Computed values

B2 MnNi was studied in r2SCAN, Reuss's bound at 300 K, where its bulk modulus in the Reuss approximation at T = 300 K from the r2SCAN meta-GGA equals 146.6 GPa.

barium tetragermanate-type BaSi4O9 (space group P321) was studied in r2SCAN, Reuss's bound at 300 K, where its bulk modulus in the Reuss approximation at T = 300 K from the r2SCAN meta-GGA equals 118.0 GPa.

Within r2SCAN, Reuss's bound at 300 K, TiO2-II (space group Pbcn) is found to have a bulk modulus in the Reuss approximation at T = 300 K from the r2SCAN meta-GGA of 219.3 GPa. In experiments on TiO2 (Pbcn), the bulk modulus is 258 GPa (powder).

the rhodium zinc germanide Rh4Zn3Ge (space group P4/mmm) was studied in r2SCAN, Reuss's bound at 300 K, where its bulk modulus in the Reuss approximation at T = 300 K from the r2SCAN meta-GGA equals 194.7 GPa.

the strontium niobium oxide SrNb2O6 (space group P21/c) was studied in r2SCAN, Reuss's bound at 300 K, where its bulk modulus in the Reuss approximation at T = 300 K from the r2SCAN meta-GGA equals 117.3 GPa.

Nb10C7 (space group C2/m) was studied in r2SCAN, Reuss's bound at 300 K, where its bulk modulus in the Reuss approximation at T = 300 K from the r2SCAN meta-GGA equals 227.8 GPa.

MnP-type RhGe was studied in r2SCAN, Reuss's bound at 300 K, where its bulk modulus in the Reuss approximation at T = 300 K from the r2SCAN meta-GGA equals 150.3 GPa.

Cu2SiSe2S (space group Cmc21) was studied in r2SCAN, Reuss's bound at 300 K, where its bulk modulus in the Reuss approximation at T = 300 K from the r2SCAN meta-GGA equals 72.7 GPa.

Within r2SCAN, Reuss's bound at 300 K, the hafnium zirconium nitride Hf3Zr5N8 (space group R-3m) is found to have a bulk modulus in the Reuss approximation at T = 300 K from the r2SCAN meta-GGA of 258.6 GPa.

Within r2SCAN+rVV10, Reuss's bound at 300 K, K2LiAlAs2 (space group Ibam) is found to have a bulk modulus in the Reuss approximation at T = 300 K from the r2SCAN meta-GGA of 27.0 GPa.

the titanium molybdenum carbide Ti4MoC5 (space group P63/mmc) was studied in r2SCAN, Reuss's bound at 300 K, where its bulk modulus in the Reuss approximation at T = 300 K from the r2SCAN meta-GGA equals 274.4 GPa.

CaAs2O6 (space group P-31m) was studied in r2SCAN, Reuss's bound at 300 K, where its bulk modulus in the Reuss approximation at T = 300 K from the r2SCAN meta-GGA equals 116.1 GPa.

Within r2SCAN, Reuss's bound at 300 K, the lanthanum titanium sulfide LaTi4S8 (space group R-3m) is found to have a bulk modulus in the Reuss approximation at T = 300 K from the r2SCAN meta-GGA of 56.1 GPa.

D022 NbAl3 was studied in r2SCAN, Reuss's bound at 300 K, where its bulk modulus in the Reuss approximation at T = 300 K from the r2SCAN meta-GGA equals 131.7 GPa.

Within r2SCAN, Reuss's bound at 300 K, TaNi4Al3 (space group Im-3m) is found to have a bulk modulus in the Reuss approximation at T = 300 K from the r2SCAN meta-GGA of 181.2 GPa.

Zn2GeSiP4 (space group I-4) was studied in r2SCAN, Reuss's bound at 300 K, where its bulk modulus in the Reuss approximation at T = 300 K from the r2SCAN meta-GGA equals 86.3 GPa.

intermetallic CaNi2Al (space group P63/mmc) was studied in r2SCAN, Reuss's bound at 300 K, where its bulk modulus in the Reuss approximation at T = 300 K from the r2SCAN meta-GGA equals 63.5 GPa.

NiAs-type TiSb was studied in r2SCAN+rVV10, Reuss's bound at 300 K, where its bulk modulus in the Reuss approximation at T = 300 K from the r2SCAN meta-GGA equals 92.6 GPa.

Within r2SCAN, Reuss's bound at 300 K, BaMn2P2 (space group I4/mmm) is found to have a bulk modulus in the Reuss approximation at T = 300 K from the r2SCAN meta-GGA of 51.8 GPa.

Within r2SCAN, Reuss's bound at 300 K, beta-Al2TiO5 (space group Cmcm) is found to have a bulk modulus in the Reuss approximation at T = 300 K from the r2SCAN meta-GGA of 190.9 GPa.

intermetallic Mg2NiIn8 (space group P4/mmm) was studied in r2SCAN, Reuss's bound at 300 K, where its bulk modulus in the Reuss approximation at T = 300 K from the r2SCAN meta-GGA equals 45.6 GPa.

In4AsP3 (space group Amm2) was studied in r2SCAN, Reuss's bound at 300 K, where its bulk modulus in the Reuss approximation at T = 300 K from the r2SCAN meta-GGA equals 63.9 GPa.

intermetallic HfZr7 (space group P-6m2) was studied in r2SCAN, Reuss's bound at 300 K, where its bulk modulus in the Reuss approximation at T = 300 K from the r2SCAN meta-GGA equals 95.1 GPa.

the scandium titanium selenide ScTi4Se8 (space group C2) was studied in r2SCAN, Reuss's bound at 300 K, where its bulk modulus in the Reuss approximation at T = 300 K from the r2SCAN meta-GGA equals 49.2 GPa.

the barium hafnium oxide Ba2HfO4 (space group I4/mmm) was studied in r2SCAN, Reuss's bound at 300 K, where its bulk modulus in the Reuss approximation at T = 300 K from the r2SCAN meta-GGA equals 113.6 GPa.

Within r2SCAN, Reuss's bound at 300 K, Hf3SnO8 (space group P2) is found to have a bulk modulus in the Reuss approximation at T = 300 K from the r2SCAN meta-GGA of 187.5 GPa.

Within r2SCAN, Reuss's bound at 300 K, cubic Laves phase SrPd2 (space group Fd-3m) is found to have a bulk modulus in the Reuss approximation at T = 300 K from the r2SCAN meta-GGA of 85.6 GPa.

Within r2SCAN+rVV10, Reuss's bound at 300 K, SbSiTe3 (space group R-3) is found to have a bulk modulus in the Reuss approximation at T = 300 K from the r2SCAN meta-GGA of 19.2 GPa.

Within r2SCAN, Reuss's bound at 300 K, MgHf3N4 (space group R-3m) is found to have a bulk modulus in the Reuss approximation at T = 300 K from the r2SCAN meta-GGA of 222.6 GPa.

Within r2SCAN, Reuss's bound at 300 K, Sr2InOsO6 (space group P21/c) is found to have a bulk modulus in the Reuss approximation at T = 300 K from the r2SCAN meta-GGA of 156.9 GPa.

the zirconium manganese germanide Zr3Mn4Ge4 (space group Immm) was studied in r2SCAN, Reuss's bound at 300 K, where its bulk modulus in the Reuss approximation at T = 300 K from the r2SCAN meta-GGA equals 105.2 GPa.

the magnesium zinc oxide MgZn3O4 (space group Cm) was studied in r2SCAN, Reuss's bound at 300 K, where its bulk modulus in the Reuss approximation at T = 300 K from the r2SCAN meta-GGA equals 138.7 GPa.